With HSE06@PBE, we obtain for Ge2CO2 (I-4m2) (-2.4% biaxial strain in the (001) plane, other dimensions held) a calculated band gap of 2.91 eV.
Calculations on ordered Ba0.5Ca0.5TiO3 (I-42m) (+3.6% biaxial strain in the (100) plane, other dimensions held) with WC yield a calculated band gap of 1.85 eV.
Calculations on α-RhBi2 (-1.5% biaxial strain in the (001) plane) with LAK yield a calculated band gap of 0.00 eV. When unstrained RhBi2 (phase not stated) is measured, the band gap is 0 eV (a metal, no gap).
With DFT (LDA), we obtain for ordered Hf0.5Zr0.5Se2 (P-3m1) (-1% biaxial strain in the (0001) plane) a calculated band gap of 0.00 eV.
Calculations on orthorhombic SiSe2 (Ibam) (+0.5% biaxial strain in the (100) plane) with HSE06@PBE yield a calculated band gap of 2.61 eV. Experiment gives unstrained SiSe2 (phase not stated) a band gap of 2.4 eV.
With rev-vdW-DF2, we obtain for olivine LiFePO4 (remark: not the ground state) a calculated band gap of 0.19 eV.
With PBE0@PBE, we obtain for α-GaN (+1% biaxial strain in the (0001) plane) a calculated band gap of 3.74 eV. As measured, unstrained GaN (wurtzite, P63mc) has a band gap of 3.4 eV (at Γ).
Calculations on beta-Sn3N4 (P63/m) (-3% biaxial strain in the (0001) plane) with HSEsol yield a calculated band gap of 1.53 eV. As measured, unstrained Sn3N4 (γ, spinel, Fd-3m) has a band gap of 1.55 eV.
Calculations on MgSr2TeO6 (P4/mmm) (at 6 GPa) with HSE03 yield a calculated band gap of 0.25 eV.
With DFT-r2SCAN, we obtain for CoRu (Cmmm) (at 6 GPa) a calculated band gap of 0.00 eV.
With DFT-PBE, we obtain for ZrGeO4 (P21) a calculated band gap of 3.39 eV.
Calculations on YTaO4 (P-4m2) with PW91 yield a calculated band gap of 2.46 eV. Experiment gives YTaO4 (P2/c) an optical gap of 5.1 eV (at an unstated temperature, from absorption and luminescence, on a powder).
Calculations on Na2TiMoO6 (R3) (-1.5% biaxial strain in the (0001) plane) with HSEsol yield a calculated band gap of 3.34 eV.
With DFT (LDA), we obtain for Sb2O5 (P21/c) a calculated band gap of 0.32 eV. As measured, Sb2O5 (phase not stated) has a band gap of 3.0 eV (anodic passive film on the metal).
Calculations on NaSnSb (P63mc) with RPBE yield a calculated band gap of 0.17 eV.
With HSE06@PBE, we obtain for KLaHf2O6 (Amm2) a calculated band gap of 5.42 eV.